Formula; Space group; System; Method; Volume [Å³/atom]; experiment
IrSn2; Fm-3m, no. 225; (001) biaxial strain, ε = +0.8%; r²SCAN; 22; unstrained IrSn2 (Fm-3m): volume 21.22 Å³/atom (diffraction)
Al3Se2; R-3m, no. 166; -; MACE-MPA-0 (machine-learned potential); 20; -